## Ba4Hf3ZrO12 in P4/mmm
DFT-r2SCAN results
density: 7.752 g/cm^3
mean nearest-neighbour (NN) spacing: 2.263 Å
lattice constant a: 4.184 Å
unit-cell parameter c: 16.74 Å
mean bond length between the Zr site and its 4 nearest neighbours: 2.092 Å

## Lu4O in Pm-3m, cubic
DFT-HSE06 results
ΔEf: -1.01 eV/atom

## SiS2 in P3221, at 3 GPa
DFT-PBEsol results
remark: without LO-TO splitting
highest optical phonon frequency at Γ: 548 cm⁻¹
expt.: SiS2 (bulk chain structure of edge-sharing tetrahedra, Ibam) at ambient pressure: highest zone-centre phonon 630 cm⁻¹ (Raman)

## Au2AgNiIn2 in C2
DFT-PBEsol results
ΔEf: -0.05 eV/atom